Simulation summary

rock-salt barium sulfide / GGA-PBEsol / volume: 32.2 Å³ per atom; vs measured: volume 32.58 Å³/atom (diffraction)
hexagonal NbInS4 in P-6m2 / GGA-PBE / density of states within about 0.2 eV of the Fermi level: 0.973 states/eV per atom
Zr5Bi3As in P63/mcm / GGA-PBE / density of states within about 0.4 eV of the Fermi level: 0.619 states/eV per atom
trigonal TiVHfN3 in P3m1 / GGA-PBE (remark: doubtful: it includes the strain energy of another functional's geometry) / formation energy: -1.64 eV per atom
hexagonal nickel selenide, +1% (0001) biaxial strain / GGA-PBEsol / lattice constant a: 3.689 Å / lattice constant c: 5.056 Å / density: 7.673 g/cm³ / mean distance to the nearest neighbour: 2.477 Å / shortest distance from Se to its first shell of neighbours: 2.477 Å / longest distance from Se to its first shell of neighbours: 2.477 Å; vs measured: unstrained NiSe (NiAs type, P63/mmc): a = 3.66, c = 5.36 Å; unstrained NiSe (hexagonal, P63/mmc): density 7.2 g/cm³ (298 K)
tetragonal LaMg7 in P4/mmm, -2% (001) biaxial strain / GGA-PBEsol / lowest optical phonon at the zone centre (negative if imaginary): 88.11 cm⁻¹
Nb3CP2 in P-3m1 / GGA-PBEsol / formation energy: -0.69 eV per atom
Ag5InSnSb in Pmm2 / GGA-PBEsol (remark: doubtful) / lattice constant b: 6.175 Å / longest distance from Sn to its first shell of neighbours: 3.152 Å